DFT results

According to HSE06, rhombohedral ordered CoPSe0.75S0.25 (R3) (ε_biax = +1% in the (11-20) plane) has a calculated E_g of 1.66 eV. According to HSE06, Cu2CdSiSe4 (I-42m) has a calculated E_g of 1.52 eV. Experiment gives PbO (massicot, Pbcm) at ambient pressure a band gap of 2.8 eV. According to LDA, beta-lead monoxide (external pressure of 4 GPa) has a calculated E_g of 1.77 eV. According to GW (G₀W₀@r²SCAN), tetragonal Tl2MnSnTe4 (I-42m) ((001) in-plane biaxial strain of +2%, no out-of-plane cell relaxation) has a calculated E_g of 1.24 eV. At the PBEsol level, orthorhombic Ga2Sn4BiAs (Aem2) ((001) in-plane biaxial strain of +3.6%, no out-of-plane cell relaxation) shows a calculated E_g of 0.00 eV. At the HSE06+D3(BJ) level, monoclinic HfZrTaSe6 (Cm) shows a calculated E_g of 0.00 eV. According to GLLB-SC, monoclinic KCN5O2 (Cc) (ε_biax = -1.5% in the (001) plane) has a calculated E_g of 4.71 eV. At the HSE06 level, monoclinic AgAu3Sb (C2/c) shows a calculated E_g of 0.00 eV. At the HSE06 level, tetragonal BaCdBiF (P4/nmm) shows a calculated E_g of 0.81 eV. At the TASK level, tetragonal Pb4HgS3Se2 (I4/mmm) shows a calculated E_g of 0.41 eV. According to MN12-SX, C12H8N2Te4 (P-1) (at 1 GPa) has a calculated E_g of 0.00 eV. According to HSE06, CuTiS3 (P21/m) has a calculated E_g of 0.00 eV. At the vdW-DF-C09 level, rhombohedral Mg2PbZn2Te5 (R3m) shows a calculated E_g of 1.07 eV. According to r²SCAN+D3(BJ), GaSb3S3Te3 (Pm) (-1.5% uniaxial strain along [010]) has a calculated E_g of 0.00 eV. Measurements on unstrained FeSi (cubic B20, P213) find a band gap of 0.07 eV (single crystal, 10 K, infrared reflectivity with Kramers-Kronig analysis). At the r²SCAN+rVV10 level, monoclinic FeSi (iron monosilicide) (P21/c) (uniaxially strained by +1.6% along [100]) shows a calculated E_g of 0.00 eV. Experimentally, Pd2Se (phase not stated) has a band gap of 0 eV (a metal, no gap). According to PBEsol, Pd2Se (P63/mmc) has a calculated E_g of 0.00 eV. At the MVS level, trigonal ordered Ti0.5Hf0.5Mn2 (P-3m1) shows a calculated E_g of 0.00 eV. At the HSEsol level, rhombohedral Sc3VHf3N8 (R-3m) shows a calculated E_g of 0.00 eV. At the r2SCAN level, monoclinic Mo4CrW5Co2 (C2/m) (in the unit cell of Mo4Mn5CrCo2) shows a calculated E_g of 0.00 eV. At the LDA level, MgBeSi2As4 (I-4) (-2% biaxial strain in the (001) plane) shows a calculated E_g of 0.97 eV. At the HSE06 level, alpha-tin(II) diphosphate (P21/c) shows a calculated E_g of 4.40 eV. At the r²SCAN+SOC level, Pb2FeTaO6 (P4/mmm) (-1.2% biaxial strain in the (110) plane) (remark: not the ground state) shows a calculated E_g of 0.00 eV. According to HSEsol, NaMnAsO4 (I-4) has a calculated E_g of 3.47 eV. According to HSE06, monoclinic In3Al3As4P2 (Cm) has a calculated E_g of 1.68 eV. According to HSE06, CrPd5Te (P4/mmm) (at 16 GPa) has a calculated E_g of 0.00 eV. According to LDA, orthorhombic SnSi4C3Ge2 (Imm2) has a calculated E_g of 0.00 eV. At the MGGAC level, orthorhombic Co6PdNi (Pmm2) shows a calculated E_g of 0.00 eV. According to HSE06, rhombohedral Pd3Si4 (R-3m) has a calculated E_g of 0.00 eV. According to PBEsol+SOC, Pd2Au3In2 (C2/m) has a calculated E_g of 0.00 eV. At the BEEF-vdW level, orthorhombic Zn3Ge (Immm) shows a calculated E_g of 0.00 eV. At the PBEsol level, SrO2 (Pnma) (+1.6% biaxial strain in the (001) plane, other dimensions held) shows a calculated E_g of 2.54 eV. When MgGeN2 (Pna21) is measured, the band gap is 4.28 eV (film, optical transmittance). According to TPSS, monoclinic MgGeN2 (magnesium germanium nitride) (Cm) has a calculated E_g of 1.43 eV.